First-principles data

## NiCu2 in I4/mmm
MEAM (force field) results
V/N: 11.5 Å3/atom

## Sc3AlO6 in R3
rigid-ion Morse (force field) results
V/N: 10.9 Å3/atom

## ordered Ga0.6Al0.4As0.6Sb0.4 in R3m
DFT (PBEsol) results
V/N: 25.2 Å3/atom

## PdPt5Ge3 in Amm2
DFT (PBEsol) results
V/N: 15.1 Å3/atom

## Sc2TaNbO8 in P1
DFT (PBEsol) results
V/N: 10.7 Å3/atom

## ZrO2 in Pca21
MACE-MPA-0 (machine-learned potential) results
V/N: 11.8 Å3/atom
lab value: volume = 11.28 Å³/atom (diffraction)

## rock-salt VC in Fm-3m
DFT (PBEsol) results
V/N: 8.7 Å3/atom
lab value: volume = 9.14 Å³/atom (diffraction)

## ordered NbAs0.5P0.5 in Imm2
DFT (PBEsol) results
V/N: 16.3 Å3/atom

## orthorhombic CrI2
PBE+D3(BJ) results
V/N: 31.4 Å3/atom
lab value: volume = 33.43 Å³/atom (diffraction)

## Cs2AgInClF5 in I4mm
PET-MAD-S 1.6 (machine-learned potential) results
V/N: 20.8 Å3/atom

## NbCrGe in P-62m
PET-OMat-S (machine-learned potential) results
V/N: 14.9 Å3/atom

## Sb2SeTe2 in R3m
MACE-MPA-0+D3(BJ) (machine-learned potential) results
V/N: 29.5 Å3/atom
lab value: Sb2SeTe2 (R-3m): volume = 30.32 Å³/atom (302 K, diffraction)